Simulation summary

We ran LDA on the (001) surface of Sc2AlN3 (space group Immm) (18.5 Å film) and found that its calculated band gap is 0.58 eV.
Experimentally, bulk SnSe2 (P-3m1) has a band gap of 1.03 eV. We ran WC on a two-dimensional structure of 1T-tin diselenide (5-layer stack) and found that its calculated band gap is 0.45 eV.
When TiSn3S4Te2Se2 (space group C2/m) is calculated with TPSS, the calculated band gap is 0.00 eV.
When Co3 Si2 (space group P-6m2) is calculated with r²SCAN+rVV10, the calculated band gap is 0.00 eV.
As measured, bulk BP (adamantine, F-43m) has a band gap of 2.0 eV (300 K). We ran PBE on a two-dimensional structure of boron phosphide (space group P63/mmc) (3-layer stack) and found that its calculated band gap is 0.22 eV.
When a two-dimensional structure of Bi1 S3 Sb1 (space group Cm) (2-layer stack) is calculated with HSE06+D3(BJ), the calculated band gap is 1.07 eV.
In the lab, GaAs (F-43m) shows a band gap of 1.42 eV (zincblende, 298 K). When ZB gallium arsenide is calculated with SCAN, the calculated band gap is 0.70 eV.
When a (010) slab of ordered Hf0.5ZrTi0.5N (space group Amm2) (11.4 Å thick film) is calculated with optB88-vdW, the calculated band gap is 0.00 eV.
We ran HSE06 on HfTiS4 (space group Pc) and found that its calculated band gap is 1.37 eV.
When Ge2 Se1 Sn1 Te2 (space group P3m1) is calculated with HSE06, the calculated band gap is 0.45 eV.
We ran PBE on a two-dimensional structure of In1 Sb3 Te6 (space group Cm) (2-layer stack) and found that its calculated band gap is 0.25 eV.
When a two-dimensional structure of Cl6 Mg2 Zn1 (space group C2/m) (1-layer) is calculated with r²SCAN+D3(BJ), the calculated band gap is 5.81 eV.
As measured, In0.5Ga0.5N (alloy, wurtzite, P63mc) has a band gap of 1.75 eV (film, 295 K, optical absorption). When ordered In0.5Ga0.5N (space group P3m1) is calculated with LDA, the calculated band gap is 0.34 eV.
In experiments on SiC (P63mc), the band gap is 3.26 eV (4H, indirect). We ran LDA on 4H-silicon carbide (space group P63mc) and found that its calculated band gap is 2.18 eV.
We ran HSE06 on a (11-20) slab of Be3 S2 Se2 Zn1 (space group R3m) (5.4 Å thick film) and found that its calculated band gap is 2.85 eV.
We ran PBE+D3(BJ) on ordered InTe0.5Se0.5 (space group Cm) and found that its calculated band gap is 0.17 eV.
When B2 Mg1 S6 Sr2 (space group C2/m) is calculated with HSE06@PBE, the calculated band gap is 2.61 eV.
When ordered Ta0.5Nb0.5Te2.5Se1.5 (space group P1) is calculated with PBE, the calculated band gap is 0.00 eV.
In experiments on ZnSe (F-43m), the band gap is 2.6 eV (cubic). We ran PBE0 on zinc-blende ZnSe (space group F-43m) and found that its calculated band gap is 2.74 eV.
In the lab, C (P63/mmc) shows a band gap of 0.0 eV (film, 1 layer, electrical transport in field-effect transistors). We ran non-SCC DFTB+LJ (tight binding) on a two-dimensional structure of graphite (carbon) (space group P63/mmc) (4-layer stack) and found that its calculated band gap is 0.00 eV.
When Ag1 Li1 Na2 O2 (space group C2/c) is calculated with HSE06@PBE, the calculated band gap is 2.96 eV.
When bulk HfSe2 (1T octahedral layered, P-3m1) is measured, the band gap is 1.13 eV. When a two-dimensional structure of 1T-hafnium diselenide (1-layer) is calculated with PBE, the calculated band gap is 0.50 eV.
We ran rev-vdW-DF2 on a sheet of In3Se2S (space group Cm) (2 layers) and found that its calculated band gap is 0.99 eV.
We ran HSE06@PBE on a (11-20) slab of lanthanum yttrium oxide (space group P3m1) (3.8 Å thick film) and found that its calculated band gap is 4.30 eV.